Simulation summary

When rock-salt LaSb (space group Fm-3m) (-3% biaxial strain in the (001) plane) is calculated with DFT (LDA), the atomic volume is 31.2 A^3/atom. In the lab, unstrained LaSb (Fm-3m) shows a volume of 34.35 Å³/atom (diffraction).

We ran DFT-PBEsol on perovskite NiLaO3 (space group R-3c, no. 167) and found that its mass per unit volume is 7.450 g/cm³, its avg. NN distance rNN is 2.022 angstrom, its lattice constant a is 5.416 angstrom, its cell parameter along the c axis is 12.93 angstrom and its average distance from the Ni site to its 6 nearest neighbors is 1.918 angstrom. Experimentally, it has a density of 7.212 g/cm³ (perovskite, from unit-cell volume) and a = 5.46, c = 13.19 Å (X-ray powder diffraction).

We ran DFT-PBEsol on AgCuTi2 (space group P4/mmm, no. 123) (remark: doubtful) and found that its avg. Fermi velocity vF is 3.086 10⁵ m/s.

We ran AM05 on AuScGe (space group P6_3mc, no. 186) ((0001) plane strained biaxially by -1.5%) and found that its total energy per atom referenced to zero strain is 7.340 meV atom⁻¹ and its mean in-plane stress (negative in compression) is -4.356 GPa.

When CuAu-I Ga0.5Al0.5As is calculated with DFT-PBEsol, the lattice constant a is 4.011 angstrom, the cell parameter along the c axis is 5.660 angstrom, the mass per unit volume is 4.496 g/cm³, the avg. NN distance rNN is 2.454 angstrom, the shortest As–X distance (X in the first shell) is 2.453 angstrom and the longest As–neighbour distance in the first coordination sphere is 2.456 angstrom.

When Ga2S3 (space group R-3c, no. 167) is calculated with DFT-PBEsol, the mass per unit volume is 4.358 g/cm³, the avg. NN distance rNN is 2.383 angstrom, the lattice constant a is 6.126 angstrom, the cell parameter along the c axis is 16.57 angstrom and the average distance from the S site to its 4 nearest neighbors is 2.456 angstrom. In experiments on Ga2S3 (Cc), the density is 3.65 g/cm³ (298 K).

We ran optB88-vdW on gamma-AlTi ((001) plane strained biaxially by +3%) and found that its density of electronic states g(E) within roughly 0.2 eV on either side of the Fermi level is 0.938 states/eV per atom, its avg. Fermi velocity vF is 3.562 10⁵ m/s, its polarization-averaged intraband plasma energy is 4.648 eV, its intraband plasma frequency ωp (E ∥ ab) is 4.865 eV, its Drude plasma energy ħω_p along the c axis is 4.179 eV and its direction-averaged resistivity scaling figure of merit (ρ0λ) is 9.166 10⁻¹⁶ Ω m².

When RuAgCu2 (space group P3m1) is calculated with SevenNet-0 (machine-learned potential), the atomic volume is 14.0 A^3/atom.

When hexagonal close-packed Lu (biaxially strained by +3% in the (0001) plane, cell otherwise fixed) is calculated with DFT-PBEsol, the ρ0λ within the basal plane is 14.37 10⁻¹⁶ Ω m², the product of resistivity and electron mean free path along the c direction is 6.095 10⁻¹⁶ Ω m², the total energy per atom referenced to zero strain is 18.47 meV atom⁻¹ and the mean in-plane stress (negative in compression) is 3.431 GPa.

When In2CuRh (space group P4/mmm, no. 123) is calculated with DFT-r2SCAN, the density of electronic states g(E) within roughly 0.2 eV on either side of the Fermi level is 0.433 states/eV per atom, the avg. Fermi velocity vF is 6.053 10⁵ m/s, the polarization-averaged intraband plasma energy is 5.832 eV, the intraband plasma frequency ωp (E ∥ ab) is 5.460 eV, the Drude plasma energy ħω_p along the c axis is 6.512 eV and the direction-averaged resistivity scaling figure of merit (ρ0λ) is 11.44 10⁻¹⁶ Ω m².

We ran DFT-r2SCAN on Na3As-type Na3P and found that its lowest q = 0 optical phonon frequency ν_opt (minus sign if imaginary) is 74.24 cm⁻¹.

When antiperovskite Sr3NSb (space group Pm-3m) is calculated with DFT-HSE06, the calculated band-gap energy is 0.93 eV. Measurements on Sr3NSb (Pm-3m) find an optical gap of 1.15 eV (at an unstated temperature, by diffuse reflectance, on a powder).

When AuInSb (space group P4/nmm) is calculated with DFT-r2SCAN, the lattice constant a is 4.743 angstrom, the cell parameter along the c axis is 6.698 angstrom, the mass per unit volume is 9.557 g/cm³ and the avg. NN distance rNN is 2.888 angstrom.

We ran DFT-r2SCAN on zinc-blende GaAs (space group F-43m) (at 2 GPa) and found that its atomic volume is 22.2 A^3/atom. In the lab, GaAs (F-43m) at ambient pressure shows a volume of 22.59 Å³/atom (diffraction).

We ran DFT (LDA) on MgRu (space group P-6m2, no. 187) and found that its E_form is 0.21 eV/atom.

We ran AM05 on GaBP2 (space group P-4m2) and found that its E_form is -0.20 eV/atom.